Calculated properties

Ni₂Sc₄InMg₃ (#38); MACE-MPA-0 (machine-learned potential); average volume per atom: 20 Å3/atom
HgRbCsGeSe₄ (#82); r²SCAN; formation energy from the elements: -0.8 eV per atom
silica (#182); r²SCAN (remark: without LO-TO splitting); ω_max(Γ): 1269 cm⁻¹; vs observed: SiO2 (P42/mnm): highest zone-centre phonon 966.2 cm⁻¹ (Raman)
wurtzite ZnSe (P63mc), -3% biaxial strain in the (10-10) plane; PBEsol; average volume per atom: 22 Å3/atom; vs observed: unstrained ZnSe (P63mc): volume 22.39 Å³/atom (diffraction)
AlInO₃ (#161); r²SCAN; average volume per atom: 10 Å3/atom
ZnNi₂IrB (#123); HSEsol; average volume per atom: 11 Å3/atom
Al₃Ni₅ (#229); r²SCAN+rVV10; electronic DOS in a window of about ±0.2 eV centered on the Fermi energy: 0.567 states/eV per atom
VInSe₂ (#187), +0.75% shear strain between [0001] and [1-100]; PBEsol; electronic DOS in a window of about ±0.2 eV centered on the Fermi energy: 0.509 states/eV per atom; mean carrier speed at the Fermi energy: 3.580 10⁵ m/s; strain energy per atom: 0.045 meV per atom; shear stress σs: 0.089 GPa
CuCo₇ (#225); PBEsol; maximum atom-resolved spin moment: 1.627 μB; polycrystalline Poisson's ratio ν (Hill average): 0.300; longitudinal sound velocity vl (polycrystalline): 6.389 km s⁻¹; transverse elastic wave velocity in the polycrystal: 3.417 km s⁻¹; θD^el: 519.0 K
Cu₂GeSTe₂ (#44), +1.5% uniaxial strain along [001]; r²SCAN (remark: without LO-TO splitting); ω_max(Γ): 279 cm⁻¹
MgZnSSe (P-4m2), +3% biaxial strain in the (001) plane; PBEsol; strain energy per atom: 7.431 meV per atom; ⟨σ∥⟩ (tension positive): 1.709 GPa
Au₂KSbSe₄ (#121); HSE06 (remark: doubtful: it includes the strain energy of another functional's geometry); formation energy from the elements: -0.2 eV per atom
Fe₂CaSiP (#107); HSE06; average volume per atom: 15 Å3/atom
PdTa₂ (#129), +0.75% shear strain between [001] and [100]; rev-vdW-DF2; calculated band-gap energy: 0.0 eV
Sr₂AsI (#166), -1.5% uniaxial strain along [1-100]; evGW0@r²SCAN; calculated direct gap Eg,dir: 2.755 eV
delafossite silver indium oxide (#166), +0.8% biaxial strain in the (11-20) plane; r²SCAN; average volume per atom: 15 Å3/atom; vs observed: unstrained AgInO2 (R-3m): volume 14.63 Å³/atom (diffraction)
ordered Mg₀.₅Cd₀.₅GeP₂ (#82); MS0; reciprocal of the direction-averaged inverse hole effective mass: 0.328 m_0
RbKMg2Sb2 (P4mm); vdW-DF2; formation energy from the elements: -0.7 eV per atom
Pd₂Hf (#191); r²SCAN; mass density: 12.81 g/cm³; average nearest-neighbor distance: 2.695 Å; lattice constant a: 4.529 Å; unit cell dimension c: 2.855 Å; Pd-site bond length averaged over the 3 nearest neighbours: 2.615 Å
RhVTa₂ (#123); HSE06; electronic DOS in a window of about ±0.2 eV centered on the Fermi energy: 0.641 states/eV per atom; mean carrier speed at the Fermi energy: 3.943 10⁵ m/s
Mn₂SrBa₂O₈ (#166); MS0; maximum atom-resolved spin moment: 1.566 μB
AgCu₃Nb₆ (#38), -1.5% biaxial strain in the (010) plane; HSE06; calculated band-gap energy: 0.0 eV
NiPd₄ (#139), +2% uniaxial strain along [110], other dimensions held; LDA; magnetization M: 0.4 μB/atom
CuCsClI (#63); r²SCAN; mass density: 4.448 g/cm³; average nearest-neighbor distance: 2.718 Å; lattice constant a: 4.489 Å; lattice parameter b: 15.79 Å; unit cell dimension c: 7.559 Å; average distance from I to its 2 nearest neighbors: 2.609 Å
AuRbCs₃I₂Cl (#6); PBEsol; average volume per atom: 47 Å3/atom
ordered Mg₀.₆Zn₀.₄S₀.₆Se₀.₄ (#8); r²SCAN; electron effective mass: 0.22 m_0
HfZnS₃ (#167); PBEsol; static dielectric constant: 43
Ge3Se5O (P1); LDA; electron effective mass: 0.55 m_0
Ta2Zr3VN6 (P-6m2); optPBE-vdW; formation energy from the elements: -1.4 eV per atom
InSc₂YN₄ (#47), +2.25% biaxial strain in the (010) plane, other dimensions held; WC; calculated direct gap Eg,dir: 0.614 eV
Ba2V2Se2OF2 (I4/mmm), +0.75% uniaxial strain along [100]; r²SCAN (remark: not the ground state); maximum atom-resolved spin moment: 2.369 μB; strain energy per atom: 0.413 meV per atom; tension-positive uniaxial stress: 0.912 GPa
tetragonal barium peroxide, +1.5% uniaxial strain along [110]; LDA; average volume per atom: 16 Å3/atom; vs observed: unstrained BaO2 (I4/mmm): volume 16.33 Å³/atom (diffraction)